DFT results

Within r2SCAN+rVV10, Ag6BiO8(CO3) [R3m] is found to have a volume of 13 Å³/atom. Ge3Se5 [P-3m1] was studied in PBEsol, where its volume equals 22 Å³/atom. Within r²SCAN, NaFe4As2 [P42/mnm] is found to have a volume of 15 Å³/atom. Within r2SCAN+rVV10, PtV5F24 [P-1] is found to have a volume of 12 Å³/atom. KBa7MgAl12SbO24 [R3m] was studied in r2SCANh, where its volume equals 19 Å³/atom. YGaN [P4/nmm] was studied in r²SCAN, where its volume equals 15 Å³/atom. Within r²SCAN, FeNi4Zn2B2As [P4/mbm] is found to have a volume of 11 Å³/atom. Within r²SCAN, ScAlHf3MoN6 [C2] is found to have a volume of 11 Å³/atom. Within r²SCAN, CsHf2Ti4GaSi9Te2 [P-4m2] is found to have a volume of 18 Å³/atom. Bi2Sc3SbO12 [P2/c] was studied in r2SCAN+rVV10, where its volume equals 12 Å³/atom. Within r2SCAN+rVV10, VS [P42/mcm] is found to have a volume of 16 Å³/atom. As measured, VS (P63/mmc) has a volume of 14.21 Å³/atom (diffraction). Within r²SCAN, RbIn3Ta3WO12 [R-3m] is found to have a volume of 15 Å³/atom. Within r²SCAN, Sm5Pt2In [I4/mcm] is found to have a volume of 27 Å³/atom. Within r²SCAN, Ge2SiO6 [Ibam] is found to have a volume of 15 Å³/atom. Ba2ThTa2N6 [I4/mmm] was studied in r²SCAN, where its volume equals 16 Å³/atom. Sc5Zr3N8 [R-3m] was studied in r2SCAN+rVV10, where its volume equals 12 Å³/atom. ZrGa3 [I4/mmm] was studied in r²SCAN, where its volume equals 17 Å³/atom. BaScON [Pmmn] was studied in r2SCAN+rVV10, where its volume equals 16 Å³/atom. KV2O5 [C2/m] was studied in r²SCAN, where its volume equals 13 Å³/atom. FeNi24Ga7 [Pm-3m] was studied in r²SCAN, where its volume equals 11 Å³/atom. Within r²SCAN, MgTc2O8 [P-3m1] is found to have a volume of 16 Å³/atom. Within r²SCAN, Zr3Re2OsSi2B [Amm2] is found to have a volume of 15 Å³/atom. Cs7Zn12GaSe16 [P1] was studied in r2SCAN+rVV10, where its volume equals 28 Å³/atom. Within r²SCAN, Pb8Zr7TcO23F [P1] is found to have a volume of 14 Å³/atom.